How well do first-principles methods describe Heusler Pd2ZrAl?

Lattice constant a: expt.: 6.406 Å (L2_1 Heusler, polycrystal, powder XRD); 6.394 Å (polycrystal, powder X-ray diffraction); 6.39 Å (L2_1, polycrystal, powder XRD Rietveld) | calculated: rVV10 6.499 Å; DFT (LDA) 6.332 Å; revTPSS 6.396 Å; DFT-PBEsol 6.385 Å; optB88-vdW 6.454 Å; vdW-DF3-opt2 6.419 Å; rev-vdW-DF2 6.426 Å; DFT-HSE06 6.418 Å; PBE0 6.419 Å; DFT-r2SCAN 6.423 Å; vdW-DF-cx 6.397 Å; DFT-PBE 6.461 Å; revPBE+D3 6.347 Å; BEEF-vdW 6.488 Å
Band gap: expt.: 0 eV (Heusler, a metal, no gap) | calculated: PBEsol+DMFT 0.00 eV; r2SCAN+rVV10 0.00 eV; WC 0.00 eV; revTPSS 0.00 eV; DFT-r2SCAN 0.00 eV; v2-sregTM 0.00 eV; HSE12 0.00 eV; DFT-PBEsol 0.00 eV; SCAN 0.00 eV; DFT (LDA) 0.00 eV; DFT-HSE06 0.00 eV; PBEsol+SOC 0.00 eV; DFT-PBE 0.00 eV; LDA+SOC 0.00 eV